Formula & Symmetry & System & expt. & Theory & Remark & Result \\
\hline
trigonal TlNaCu2Se2 & P-3m1 & - & - & GGA-PBEsol & without LO-TO splitting & top zone-centre optical mode 213 1/cm \\
Ca2ScNbO6 & Fm-3m & - & - & MACE-MPA-0 (machine-learned potential) & - & lowest zone-center optical phonon frequency (negative if imaginary) -230.8 1/cm \\
monoclinic CaZn2PBr3 & Pm & - & - & PET-OMAD-S+D3(BJ) (machine-learned potential) & - & lowest zone-center optical phonon frequency (negative if imaginary) 47.90 1/cm \\
hexagonal CeAgGe & P63mc & - & ordered moment 1.6 μB (for Ce, neutron powder diffraction) & GAM & doubtful: it relaxed to a cell whose proportions differ from the given one's by over 8% & maximum local spin moment 1.166 μB \\
cubic MgTaRu2 & Fm-3m & - & - & r²SCAN & - & C44 94.30 GPa; VRH Poisson's ratio 0.303; speed of sound (longitudinal, polycrystalline) 5.542 km s⁻¹; S-wave velocity of the polycrystalline material 2.944 km s⁻¹; θ_D^el 396.5 K \\
tetragonal MgHgZn2Se4 & I-42m & - & - & r²SCAN & - & mean atomic volume 25.2 Å³ per atom \\
tetragonal Zr2Ti2PbSb & I4mm & - & - & HSE12s & - & theoretical band gap 0.00 eV \\
AlGaP2O8 & C2 & - & - & HSE & - & mean atomic volume 15.2 Å³ per atom \\
monoclinic KRbNa2ZrS3Se & Cm & - & - & LDA & - & E_f -1.34 eV per atom \\
tetragonal CaCo2SiP & I4mm & - & - & rSCAN & - & E_f -0.73 eV per atom \\
rhombohedral Ca3SeO6 & R-3 & - & - & GGA-PBEsol & - & bulk modulus B_0 120 GPa \\
CuZr2N & R3m & - & - & HSE & - & density of states within about 0.2 eV of the Fermi energy 0.325 states/eV per atom; avg. Fermi velocity v_F 3.457 10⁵ m/s \\
trigonal Ga2AlN3 & P3m1 & +3% uniaxial deformation along [0001] & Ga2AlN3 (alloy, P63mc): band gap 4.09 eV (film, photoluminescence peak) & HSE & - & theoretical band gap 3.35 eV \\
monoclinic BaSr3Li4Sb4 & C2/m & - & - & HSE & - & theoretical band gap 1.33 eV \\
monoclinic InS & C2/m & - & - & PET-OMAD-S+D3(BJ) (machine-learned potential) & - & highest zone-center phonon frequency of the computed cell 314.7 1/cm \\
AgCuAl2S4 & I-42m & - & - & PET-OMat-S+D3(BJ) (machine-learned potential) & - & bulk modulus B_0 83 GPa \\
orthorhombic ordered Ga0.75Al0.25Sb & Amm2 & +2.4% uniaxial deformation along [001] & - & HSE & - & theoretical minimum direct band gap 0.754 eV; elastic strain energy 3.399 meV atom⁻¹; tension-positive uniaxial stress 1.593 GPa \\
tetragonal Ta2VC3 & P4/nmm & - & - & r²SCAN+SOC & - & density of states within about 0.4 eV of the Fermi energy 0.406 states/eV per atom \\
monoclinic Ba2Bi2O2TeS2 & C2/m & - & - & r²SCAN & - & highest zone-center phonon frequency of the computed cell 566.4 1/cm \\
Li3Sc3Ag3Al2Ga & Imm2 & +1% biaxial strain in the (001) plane, other dimensions held & - & GGA-PBEsol & - & elastic strain energy 1.821 meV atom⁻¹; half-trace of the in-plane stress tensor (compression negative) 1.730 GPa \\
rhombohedral GaAlTe3 & R3c & - & - & PET-OMAD-S (machine-learned potential) & - & mean atomic volume 26.9 Å³ per atom \\
trigonal Mg3CdZn4Te8 & P3m1 & - & - & HSE & - & theoretical band gap 1.92 eV \\
HfW2O8 & P-3m1 & - & - & GGA-PBEsol & - & theoretical band gap 3.64 eV \\
orthorhombic Zn2CdTe3 & Cmc21 & - & - & GGA-PBEsol & without LO-TO splitting & top zone-centre optical mode 183 1/cm \\